fluorite-type PtAl<sub>2</sub> in Fm-3m; MACE-MPA-0 (machine-learned potential); formation energy: -0.90 eV/atom [lab value: formation enthalpy -252 kJ/mol, or -0.8706 eV/atom (quoted from the de Boer and Pretorius compilations)]
Co<sub>3</sub>CuAl<sub>4</sub> in P3m1; DFT-HSE06 (remark: doubtful: it includes the strain energy of another functional's geometry); formation energy: -0.07 eV/atom
Rh5NiAl6 in Cmmm; DFT-r2SCAN; formation energy: -1.06 eV/atom
SiW<sub>2</sub>AlC<sub>2</sub> in P6<sub>3</sub>/mmc; DFT-r2SCAN; formation energy: 0.19 eV/atom